Crystal	Symmetry	Case	Theory	Remark	Result	lab value
Zn2PI	R3m	at 0.5 GPa	DFT (PBEsol)	-	calculated band gap 0.80 eV	-
beta-GaS	P63/mmc	+4.5% biaxial strain in the (0001) plane	PET-OMAD-S+D3(BJ) (machine-learned potential)	-	lowest optical phonon at the zone centre (negative if imaginary) 28.48 cm⁻¹	-
ordered Zr0.5Ti0.5O2	I41/a	-	GW (G0W0 from PBE)	-	calculated band gap 4.89 eV	Zr0.5Ti0.5O2 (alloy, Pbcn): band gap = 3.65 eV (diffuse reflectance at room temperature)
HfVO4	I41md	-	PET-OMat-S (machine-learned potential)	-	elastic constant C44 106.1 GPa; Poisson's ratio (Hill average) 0.298; longitudinal speed of sound in a polycrystal 6.952 km/s; transverse speed of sound in a polycrystal 3.729 km/s; elastic Debye temperature 548.9 K	-
α-CsCl	Pm-3m	-	GW (G0W0 from PBE)	-	calculated smallest direct gap 7.482 eV	band gap = 8.3 eV
In2AlPSb2	Cm	+1.6% biaxial strain in the (001) plane	DFT (PBE)	-	longest distance from P to its first shell of neighbours 2.678 Å; strain normal to the (001) plane -1.426 %	-
AuTlTe2	I-4m2	-0.75% biaxial strain in the (001) plane	DFT (PBEsol)	-	lowest optical phonon at the zone centre (negative if imaginary) 40.62 cm⁻¹	-
α-Sc	-	-	DFT (PBEsol)	-	volume 23.6 Å³/atom	volume = 25.00 Å³/atom (diffraction)
Ir2Pb2O7	Fd-3m	-	DFT (PBEsol)	-	calculated band gap 0.19 eV	-
LaTaO4	P2/c	-	DFT (PBEsol)	-	formation energy -3.33 eV/atom	-
OsSe2	Pa-3	-1.2% biaxial strain in the (001) plane	MACE-MPA-0 (machine-learned potential)	-	volume 17.6 Å³/atom	unstrained OsSe2 (Pa-3): volume = 17.52 Å³/atom (diffraction)
PbZnSe2	P3m1	-	DFT-LDA	doubtful: the gap is so narrow that the bands may be inverted	mean electron effective mass 0.34 m_e	-
Rb4Pd3Ni3S8	C2	+2% biaxial strain in the (001) plane	r2SCAN meta-GGA	-	longest distance from Pd to its first shell of neighbours 2.366 Å; strain normal to the (001) plane -1.389 %	-
RbAu3Se2	P-3m1	+3.6% biaxial strain in the (0001) plane	DFT (PBEsol)	-	mean electron effective mass 0.29 m_e	-
Pb2NiWO6	Fm-3m	-1% uniaxial strain along [001]	r2SCAN meta-GGA	-	volume 12.5 Å³/atom	-
Al2PAs	R3m	-	DFT (PBEsol)	-	density 3.064 g/cm³; mean distance to the nearest neighbour 2.393 Å	-